DFT results

Q: What does AM05 give for the (112̄0) surface plane of LuCuO₂ (space group No. 166) (6.8 Å film)?
A: The electron affinity is 2.04 eV.

Task: estimate the r²SCAN+SOC result for Zn substituting for Al in Ti₆Al₂N (space group No. 164) (1 in 6).
Answer: substitution energy 0.71 eV

Task: estimate the PET-OMAD-S (machine-learned potential) result for CaZnAs (space group No. 12).
Answer: shear modulus (Hill average) 25.58 GPa, Young's modulus (Hill average) 65.95 GPa, Poisson's ratio (Hill average) 0.289, longitudinal speed of sound in a polycrystal 4.372 km/s, transverse speed of sound in a polycrystal 2.381 km/s and elastic Debye temperature 281.6 K

Experimentally, CoPt (P4/mmm) has an ordered moment of 1.7 μB (for Co, on a powder).
Q: What does rMS-RPBEl give for L10 CoPt (space group No. 123)?
A: The density of states within about 0.4 eV of the Fermi level is 0.888 states/eV per atom, the spin polarisation near the Fermi level is -52.82 % and the largest spin moment on one atom is 2.043 μB.

Task: estimate the DFT (LDA) result for CsCo₂S₂ (space group No. 139).
Answer: magnetic moment 0.30 μB/atom

Q: What does DFT-r2SCAN give for P substituting for O in α-PbO2-type SnO2 (space group Pbcn) (1 in 16)?
A: The substitution energy is 6.33 eV.

Q: What does DFT-HSE06 give for a (100)-oriented film of AuAg₄In (about 13 Å thick (on the ordered crystal's own axes), with Pd for the outermost Ag) (remark: doubtful)?
A: The density of states within about 0.2 eV of the Fermi level is 0.250 states/eV per atom.

Task: estimate the DFT-r2SCAN result for the (0001) surface plane of BiAs₃ (space group No. 166) (7.3 Å film).
Answer: electron affinity 4.27 eV